At the r2SCAN meta-GGA level, Zn$_2$InGa (P4/mmm) shows a volume of 18.1 Å³/atom.
According to r2SCAN meta-GGA, TaW2NbP4 (P-6m2) has a volume of 15.1 Å³/atom.
At the PET-OMAD-S (machine-learned potential) level, SiSn (Cm) (at 3 gigapascals) shows a volume of 25.3 Å³/atom.
According to HISS+SOC, Ra3CaO4 (Cmmm) has a volume of 20.7 Å³/atom.
According to optB88-vdW, wurtzite ZnTe (+0.75% (10$\bar{1}$0) biaxial strain) has a volume of 30.3 Å³/atom. In experiments on unstrained ZnTe (P63mc), the volume is 27.59 Å³/atom (diffraction).
According to r2SCAN meta-GGA, Mg$_4$SSe$_2$Te (R3m) has a volume of 27.1 Å³/atom.
At the mBEEF level, NaCl-type HgSe shows a volume of 23.6 Å³/atom. In experiments on HgSe (F-43m), the volume is 28.07 Å³/atom (diffraction).
At the GFN1-xTB (tight binding) level, Ga5NAs4 (R3m) shows a volume of 21.7 Å³/atom.
At the DFT-LDA level, Na$_4$H$_2$O$_2$BrCl (Pm) shows a volume of 14.6 Å³/atom.
At the DFT-LDA level, ZnIn3SbTe4 (P1) shows a volume of 32.6 Å³/atom.
According to MS-PBEl, La$_2$Ru$_2$GeSi (P4mm) has a volume of 21.8 Å³/atom.
According to r2SCAN meta-GGA, Cu2HgO3 (R-3m) has a volume of 11.5 Å³/atom.
At the r2SCAN meta-GGA level, Rb$_3$NaCuI$_5$ (Imm2) shows a volume of 39.6 Å³/atom.
According to DFT (PBEsol), Sc3Zr2TiCo6 (Cmmm) (-1.2% biaxial strain in the (001) plane) has a volume of 14.5 Å³/atom.
At the optB88-vdW level, AlGa$_3$AsSb$_3$ (Pmm2) shows a volume of 28.2 Å³/atom.
At the EAM (force field) level, D019 WCo$_3$ (P6$_3$/mmc) (-1% (0001) biaxial strain) shows a volume of 12.0 Å³/atom. When unstrained WCo3 (P63/mmc) is measured, the volume is 11.69 Å³/atom (diffraction).